DFT results

* tetragonal PbTiO3 [P4mm, tetragonal], (001) in-plane biaxial strain of -3%, no out-of-plane cell relaxation: PBEsol elastic strain energy 27.59 meV/atom, mean biaxial stress (tension positive) -12.41 GPa
* cubic Ta3V [Fm-3m, cubic]: PBEsol B0 202 GPa
* hexagonal BN [P-6m2, hexagonal], biaxial ε∥ = -3%, (0001) plane: GFN1-xTB (tight binding) elastic strain energy 61.30 meV/atom, mean biaxial stress (tension positive) -38.01 GPa
* half-Heusler YPtSb, external pressure of 0.5 GPa: PBEsol theoretical band gap 0.4 eV [experiment: YPtSb (F-43m) at ambient pressure: band gap 0.16 eV (high-temperature resistivity)]
* L12 ZrAl3 [Pm-3m]: PBE cell volume per atom 17 Å³ per atom [experiment: ZrAl3 (I4/mmm): volume 17.26 Å³/atom (diffraction)]
* B3 ZnO, biaxial ε∥ = +1.5%, (111) plane: PBE+D3 cell volume per atom 12 Å³ per atom [experiment: unstrained ZnO (P63mc): volume 11.80 Å³/atom (diffraction)]
* rhombohedral NaInSe2 [R-3m, rhombohedral], external pressure of 4 GPa: PBE theoretical band gap 1.1 eV
* rock-salt BaSe [Fm-3m], at 6 GPa: WC hole effective mass mh* harmonically averaged over directions 0.418 m0
* tetragonal RuCuTi2 [P4/mmm, tetragonal]: MACE-MPA-0 (machine-learned potential) cell volume per atom 14 Å³ per atom
* hexagonal MgPt [P-6m2, hexagonal]: PBE+SOC density of states within about 0.2 eV of the Fermi energy 0.466 states/eV per atom, ⟨vF⟩ 7.757 10⁵ m/s
* cubic Tl2NaRhF6 [Fm-3m, cubic]: LDA (VWN) me* 0.87 m0
* HfTaCN [P4/mmm]: PBEsol formation enthalpy -1.2 eV atom⁻¹